Computed values

rMGGAC run on monoclinic ordered Li₃Sr₂Ta₀.₅Nb₀.₅N₄ [C2] finished: hole effective mass mh* harmonically averaged over directions = 1.869 m_e
PBEsol run on monoclinic intermetallic CrPtPdNi [P2/m], (010) biaxial strain, ε = +1.6% finished: net magnetic moment μ = 0.00 Bohr magnetons per atom
BEEF-vdW run on Ag6TaNbS8 [P-4m2] finished: V/N = 29.4 A^3/atom
r2SCAN run on trigonal ordered BaCl₁.₅Br₀.₅ [P3̄m1] finished: hole effective mass mh* harmonically averaged over directions = 1.056 m_e
r2SCAN run on rhombohedral TiGaH₆ (titanium gallium hydride) [R3̄m] finished: bulk modulus K = 105 GPa
PBEsol run on tetragonal ordered Mg₀.₂₅Zn₀.₇₅Co [P4/mmm] finished: net magnetic moment μ = 0.57 Bohr magnetons per atom
LAK run on tetragonal ordered W₀.₅Mo₀.₅Ge₀.₅Si₁.₅ [P4mm], (001) biaxial strain, ε = +2.25% finished: DOS near EF (about ±0.2 eV) = 0.074 states/eV per atom
PBEsol run on TaRu [P4/nmm] finished: V/N = 15.7 A^3/atom; vs experiment: TaRu (P4/mmm): volume = 15.37 Å³/atom (diffraction)
r2SCAN run on cubic intermetallic ZrAuIn [P4̄3m] finished: density = 9.454 g/cc, mean nearest-neighbour distance = 2.809 Å, unit-cell parameter a = 6.567 Å
MACE-MPA-0 (machine-learned potential) run on cubic intermetallic RhCoHgAl [F4̄3m], keeping the RhCoZnAl lattice finished: bulk modulus K = 356 GPa
PBEsol run on Rh8Ir [I4/mmm], at 4 GPa finished: V/N = 13.4 A^3/atom
PBEsol run on 3R-copper indium oxide, under uniaxial strain of -1.5% in the [11̄00] direction, other dimensions fixed (remark: doubtful) finished: mean high-frequency relative permittivity = 5.501, directionally averaged long-wavelength refractive index = 2.345
MACE-MPA-0 (machine-learned potential) run on SrNiIn [Pnma] finished: frequency of the lowest Γ-point optical mode (negative values denote imaginary frequencies) = 56.20 1/cm
LDA run on orthorhombic LiO₂I [Cmcm] (remark: doubtful: it relaxed to a cell whose proportions differ from the given one's by over 8%; without LO-TO splitting) finished: top zone-centre optical mode = 546 1/cm
PBEsol run on tetragonal dizirconium silicide [P4/nmm] finished: formation enthalpy = -0.74 eV per atom; vs experiment: Zr2Si (tetragonal, I4/mcm): formation enthalpy = -208.5 kJ/mol
HSE06 run on Al7P2As3Sb2 [Cm] finished: calculated bandgap = 1.30 eV
PBEsol+DMFT run on Cr4Al3 [I4/mmm], +1.6% biaxial strain in the (001) plane, other dimensions held finished: largest persistent d-electron local moment in the paramagnet = 0.485 μ_B, largest instantaneous d-electron local moment = 2.085 μ_B, m*/m_band = 1.458
PBEsol run on tetragonal Cs₂ZrClBr₅ [I4mm] finished: Hill-averaged shear modulus GH = 6.16 GPa, VRH Young's modulus = 15.63 GPa, second-order elastic constant C11 = 20.36 GPa, second-order elastic constant C12 = 5.20 GPa, second-order elastic constant C13 = 8.22 GPa
evGW0@r2SCAN run on monoclinic C₁₀H₁₀Br₄N₂Pt [C2/m], keeping the C₁₀H₁₀Cl₄N₂Pt lattice finished: calculated bandgap = 2.73 eV
PBEsol run on Nb2NiPt [Pmm2], at 2 GPa finished: DOS near EF (about ±0.2 eV) = 0.972 states/eV per atom, ⟨vF⟩ = 3.333 10⁵ m/s
GAM run on tetragonal SrNiMnGe₂ (strontium nickel manganese germanide) [I4̄m2], (110) biaxial strain, ε = -1.5% (remark: doubtful) finished: V/N = 19.2 A^3/atom
PBEsol run on ScAu2Sn [R-3m] finished: formation enthalpy = -0.62 eV per atom
HSE12 run on InCr4NiSe8 [F-43m] (remark: doubtful) finished: calculated bandgap = 0.00 eV
PBEsol+DMFT run on tetragonal ordered Ba₀.₅Ca₀.₅NiSi [P4mm] finished: largest persistent d-electron local moment in the paramagnet = 0.056 μ_B, largest instantaneous d-electron local moment = 0.969 μ_B, m*/m_band = 1.105